Simulation summary

Calculations on zinc blende CdSe [#216] (uniaxial [111] strain of -1.5%) with DFT-r2SCAN yield an atomic volume of 29 Å³/atom. In experiments on unstrained CdSe (P63mc), the volume is 28.05 Å³/atom (diffraction).

With MACE-MPA-0 (machine-learned potential), we obtain for Mg₂Zn₃Se₅ [#139] an elastic constant C44 of 37.94 GPa, a Poisson's ratio (Voigt–Reuss–Hill average) of 0.262, a longitudinal wave velocity of the polycrystalline aggregate of 4.696 km/s, a polycrystalline shear wave velocity of 2.668 km/s and an elastic Debye temperature θ_D of 325.8 K.

Calculations on Ba₂AuCu [#225] with AM05 yield an atomic volume of 30 Å³/atom.

With DFT-r2SCAN, we obtain for BaSiN2 [I-42d] (+2.4% biaxial strain in the (110) plane) (remark: without LO-TO splitting) a top zone-centre optical mode of 986 cm⁻¹.

Calculations on MnNi₄ [#87] with HISS (remark: doubtful: it relaxed to a cell whose proportions differ from the given one's by over 8%) yield an electronic DOS in a window of about ±0.4 eV centered on the Fermi energy of 0.279 states/eV per atom, a spin polarization near the Fermi level of -25.27 % and a largest atomic spin magnetic moment of 4.188 μ_B. In the lab, Ni0.8Mn0.2 (alloy) shows an ordered moment of 0.98 μB (for Mn, 96 K, in 20 kOe field, neutron diffuse scattering).

Calculations on Mg₃CdSTe₃ [#160] with PBEsol+D3(BJ) (remark: doubtful) yield a hole conductivity effective mass (directional harmonic mean) of 0.381 m0.

Calculations on Sn2S3Se [Pmn21] with HSE06+D3(BJ) yield a formation enthalpy of -0.6 eV/atom.

With PET-OMAD-S (machine-learned potential), we obtain for RuGe₂ [#12] a wavenumber of the lowest-lying optical phonon at the Brillouin zone centre (negative if imaginary) of 117.0 cm⁻¹.

Calculations on VRh [#51] with DFT-PBEsol yield a mass per unit volume of 9.672 g/cm3, an average nearest-neighbour interatomic distance of 2.584 Å, an a-axis lattice constant of 4.253 Å, a cell parameter along the b axis of 2.697 Å, a lattice constant c of 4.607 Å and an average of the 12 shortest interatomic distances from the V site of 2.654 Å.

With vdW-DF3-opt2, we obtain for La6Cu3Ni [Amm2] (-0.5% uniaxial strain along [010]) an electronic DOS in a window of about ±0.2 eV centered on the Fermi energy of 1.093 states/eV per atom.

Calculations on LaNiRuSi₂ [#119] with DFT-PBEsol yield an atomic volume of 17 Å³/atom.

With HSE06+D3, we obtain for PS [C2/c] (at 2 GPa) a largest P–ligand distance in the first coordination shell of 2.324 Å and a (V − V_0)/V_0 of -15.12 %.

With mTASK, we obtain for Pb₃MgSe₂Te₂ [#160] (+1% biaxial strain parallel to (10-10)) a calculated VBM–CBM gap of 1.5 eV.

With PET-OMat-S (machine-learned potential), we obtain for TaMo5 [Cmmm] an atomic volume of 16 Å³/atom.

With DFT-HSE06, we obtain for ScInN₂ [#59] a calculated minimum direct energy gap of 3.184 eV.

With DFT-PBEsol, we obtain for InAl₃PAs₃ [#156] (remark: doubtful) a static ε_r of 12.